DFT results

rhombohedral La4 Pb3 (space group R-3) by optB88-vdW → mean atomic volume 35.3 Å³/atom [measured: La4 Pb3 (I-43d): volume = 33.81 Å³/atom (diffraction)]